Calculated properties

Q: What does PBE give for cubic Li$_{2}$CaSi in Pm$\bar{3}$m?
A: The density of states within about 0.4 eV of the Fermi energy is 0.449 states/eV per atom, the highest Γ-point phonon frequency of the simulation cell is 457.9 cm^-1 and the total-energy difference E − E(ordered Fm$\bar{3}$m) is 249.3 meV/atom.

Q: What does PET-OMAD-S+D3(BJ) (machine-learned potential) give for tetragonal CuI in P4/nmm (uniaxially strained by +1% along [110]) (remark: without LO-TO splitting)?
A: The maximum zone-center phonon frequency (no LO-TO splitting) is 176 cm^-1.
Experiment gives unstrained CuI (F-43m) a highest zone-centre phonon of 133 cm⁻¹ (single crystal, 80 K, Raman).

Q: What does revPBE give for tetragonal SnSi$_{3}$ in P$\bar{4}$m2 ([110] axis strained by +2.25%, remaining dimensions unchanged)?
A: The lowest q = 0 optical phonon frequency ν$_{opt}$ (minus sign if imaginary) is 104.2 cm^-1.

Q: What does PBE+D3(BJ) give for chalcopyrite CuGaSe$_{2}$ ((001)-plane biaxial strain: +2.4%)?
A: The ΔE vs. the undeformed cell is 5.840 meV/atom and the direction-averaged in-plane stress σ$_{ip}$ (positive for tension) is 1.723 GPa.